Simulation summary

ScGaAl2N4 (space group Cm), +1.6% biaxial strain in the (010) plane by PW91 -> theoretical smallest direct gap 3.054 eV
Lu2ScInN4 (space group I-4m2) by PBE0 -> theoretical smallest direct gap 2.479 eV
ScAlN₂ (space group P3m1) by LDA -> theoretical smallest direct gap 1.589 eV
Hf₂ZrBa₃O₉ (space group P3̄m1) by PBEsol -> theoretical smallest direct gap 3.530 eV
AlCl3 (space group C2/m), -0.75% biaxial strain in the (001) plane by PBE+D3(BJ) -> theoretical smallest direct gap 5.164 eV
Ti₂ZrHfS₈ (space group Cmm2) by LDA (remark: doubtful: the gap is so narrow that the bands may be crossed or inverted) -> theoretical smallest direct gap 0.042 eV
TiSc₂SiO₇ (space group Cm), -3.6% biaxial strain in (001), no Poisson relaxation by PBE -> theoretical smallest direct gap 4.237 eV
InScYN₃ (space group I4mm) by r2SCAN -> theoretical smallest direct gap 1.105 eV
NbKO₃ (space group P4mm), uniaxial strain ∥ [100]: +0.8% by GW (G₀W₀@LDA) -> theoretical smallest direct gap 3.730 eV
WMoS2Se2 (space group P3m1) by optB88-vdW -> theoretical smallest direct gap 1.329 eV; vs expt.: WMoS2Se2 (alloy, P63/mmc): optical gap 1.74 eV (nanostructure, UV-Vis absorbance)
Sb2S3 (space group C2/m), at 2 GPa by PBEsol+D3(BJ) -> theoretical smallest direct gap 0.375 eV; vs expt.: Sb2S3 (Pnma) at ambient pressure: smallest direct gap 1.72 eV (single crystal, optical absorption)
Rb4Si2GeCS2 (space group Cm), +0.8% uniaxial strain along [100] by PBE -> theoretical smallest direct gap 1.129 eV